* Cs2LiBiBr6 (space group Fm-3m): GGA-PBEsol volume 33.9 Å³/atom
* Cs2GaScO4 (space group P2/m): GGA-PBEsol (remark: without LO-TO splitting) highest zone-center phonon 512 cm-1
* Zr2CN (space group I41/amd), lattice parameters set to Ti2CN values: BEEF-vdW density of states within about 0.2 eV of the Fermi level 0.203 states/eV per atom
* stannite Cu2CdGeSe4, uniaxial strain ε = -0.8% along [100]: r²SCAN lowest optical phonon at the zone centre (negative if imaginary) 46.34 cm⁻¹
* HfSn2S6 (space group P-3m1), on the lattice of HfSn2Se6: rev-vdW-DF2 (remark: without LO-TO splitting) highest zone-center phonon 314 cm-1
* NaAcPb2Se4 (space group I4/mmm): r²SCAN formation energy -1.36 eV/atom
* fluorite-type NiSi2, -2.25% isotropic strain within the (110) plane: r²SCAN lowest optical phonon at the zone centre (negative if imaginary) 311.3 cm⁻¹, electron-phonon coupling constant λ 0.270, electrons' mean free path at 300 K 14.75 nm
* ScInO3 (space group Pna21): r2SCAN+D3(BJ)-ATM (remark: doubtful) hole mass (harmonic mean over directions) 2.299 m_e
* LiYPtSi (space group F-43m): HSE lowest optical phonon at the zone centre (negative if imaginary) 142.2 cm⁻¹
* AlB5N6 (space group P3m1), at 2.5 GPa: r²SCAN lowest optical phonon at the zone centre (negative if imaginary) 163.1 cm⁻¹, mean lattice thermal conductivity at 300 K 222.6 W/(m K), lattice thermal conductivity across the c axis at 300 K 286.9 W/(m K), mean lattice thermal conductivity at 300 K with a single isotope of each element 280.5 W/(m K)
* TaHfWMo (space group P4mm), on the lattice of TaNbWMo: r2SCAN+SOC density of states within about 0.2 eV of the Fermi level 1.100 states/eV per atom, mean Fermi velocity 4.943 10⁵ m/s
* RbAuO2 (space group Cmcm): r²SCAN formation energy -0.92 eV/atom
* ScFeCo2C (space group P4/mmm): r²SCAN (remark: doubtful) volume 11.0 Å³/atom
* AlGeTe2 (space group R-3m), on the lattice of InGeTe2: vdW-DF density of states within about 0.2 eV of the Fermi level 0.511 states/eV per atom, mean Fermi velocity 6.176 10⁵ m/s
* B19 WIr (space group Pmma): HSE12+SOC volume 14.7 Å³/atom [experiment: volume 14.78 Å³/atom (diffraction)]
* K3AlP2 (space group Ibam), +2.4% biaxial strain in the (001) plane, other dimensions held: PET-MAD-S 1.6 (machine-learned potential) energy relative to the unstrained cell 5.069 meV/atom, mean in-plane stress, positive in tension 1.089 GPa
* OsSi4Sb4 (space group P1): vdW-DF2 volume 25.8 Å³/atom
* CoGe2 (space group Cmce), +1.5% isotropic strain within the (001) plane: HSE calculated band gap 0.00 eV [experiment: unstrained CoGe2 (phase not stated): band gap 0 eV (metallic, no gap)]
* ScNaSe2 (space group R3m): optB88-vdW (remark: doubtful: it includes the strain energy of another functional's geometry) formation energy -1.67 eV/atom
* Ba2Ag2PAs (space group Amm2): HISS volume 26.9 Å³/atom
* Hf2AlN MAX phase (space group P63/mmc): HSE formation energy -1.13 eV/atom
* Cu2InScO4 (space group P2/m): r²SCAN shear modulus (Hill average) 40.51 GPa, Young's modulus (Hill average) 110.9 GPa, Poisson's ratio (Hill average) 0.369, longitudinal speed of sound in a polycrystal 5.974 km/s, transverse speed of sound in a polycrystal 2.723 km/s
* Nb3WS8 (space group R3m): HSE06+D3(BJ) calculated band gap 0.00 eV
* La2AlGaO6 (space group R-3): GGA-PBEsol formation energy -3.08 eV/atom